How well do first-principles methods describe greigite (Fe3S4) (Fd-3m)?

Net moment. Calculations give 0.567 μB/atom with r²SCAN+rVV10 and 0.569 μB/atom with r2SCAN. In the lab it is 0.5343 μB (saturation moment per atom, powder, 5 K, magnetometry).

Density. Calculations give 4.05 g/cm³ with r2SCAN and 4.11 g/cm³ with r²SCAN+rVV10. Measurements give 4.08 g/cm³ (greigite), 4.079 g/cm³ (greigite, calculated from X-ray cell), 4.049 g/cm³ (greigite) and 4 g/cm³ (greigite).

Volume. Calculations give 17.06 Å³/atom with r²SCAN+rVV10 and 17.3 Å³/atom with r2SCAN. Measurements give 17.20 Å³/atom (diffraction).